Simulation summary

Task: estimate the GFN1-xTB (tight binding) result for tetragonal ordered AlAs$_{0.5}$P$_{0.5}$ in P$\bar{4}$m2, no. 115 (3 + 3 superlattice).
Answer: volume per atom 21.5 Å^3/atom

Q: What does r²SCAN give for hexagonal ZnLiGe in P6$_3$mc, no. 186?
A: The lowest Γ-point phonon frequency excluding acoustic modes (imaginary reported as negative) is 63.05 1/cm.

Task: estimate the HSE06@PBE result for Sr2ZnN2 in I4/mmm (on the lattice of Ca2ZnN2).
Answer: calculated E$_g$ (direct) 1.766 eV

Q: What does GGA-PBEsol give for tetragonal ordered Hf$_{0.5}$Ti$_{0.5}$H$_2$ in P4/mmm, no. 123?
A: The N(E) within ~0.4 eV of E$_F$ is 0.307 states/eV per atom, the modulus of rigidity (Hill average) is 35.42 GPa, the polycrystalline Young's modulus (Hill) is 98.62 GPa, the maximum phonon frequency at Γ (simulation cell) is 1397 1/cm, the mixing energy relative to TiH$_2$ and HfH$_2$ in the I4/mmm structure is 2.609 meV per atom and the ν$_H$ is 0.392.

Q: What does GLLB-SC give for rhombohedral MgGeN$_2$ in R$\bar{3}$m, no. 166 (-1.5% biaxial strain in the (0001) plane)?
A: The conduction-band effective mass is 0.47 m₀.

Task: estimate the r²SCAN result for RuIr in P-3m1.
Answer: volume per atom 13.9 Å^3/atom

Q: What does GGA-PBEsol give for tetragonal Ti$_2$RuHfN$_4$ in P4mm, no. 99 (on the lattice of HfZrTi2N4)?
A: The calculated band gap is 0.00 eV.

Q: What does GW (G₀W₀@PBE) give for rock-salt SrTe in Fm$\bar{3}$m, no. 225 (-3% uniaxial strain along [001])?
A: The calculated E$_g$ (direct) is 3.392 eV.
When unstrained SrTe (Fm-3m) is measured, the smallest direct gap is 3.6 eV (optical spectroscopy).

Task: estimate the GGA-PBEsol result for orthorhombic B$_3$NP$_2$ in Imm2, no. 44.
Answer: ΔE$_f$ -0.43 eV atom⁻¹

Q: What does GFN1-xTB (tight binding) give for wurtzite Si$_{0.5}$Ge$_{0.5}$ (+1.2% biaxial strain in the (0001) plane)?
A: The calculated band gap is 0.43 eV.
As measured, Si0.5Ge0.5 (alloy, amorphous) has an optical gap of 1.43 eV (film, hydrogenated a-Si,Ge:H, about 50 at.% Ge, magnetron sputtered, Tauc plot).

Task: estimate the GW (G₀W₀@PBE) result for B1 BaSe.
Answer: calculated E$_g$ (direct) 3.313 eV
Experiment gives BaSe (Fm-3m) a smallest direct gap of 3.66 eV (NaCl type, single crystal, 2 K, direct gap at X point).

Q: What does GGA-PBEsol give for tetragonal Pd$_2$SrP$_2$ in I4/mmm, no. 139?
A: The cell length a is 4.204 Å, the c is 9.708 Å, the D$_{calc}$ is 7.015 g/cm^3 and the mean nearest-neighbor separation is 2.521 Å.
In the lab, it shows a = 4.234 Å (powder X-ray diffraction).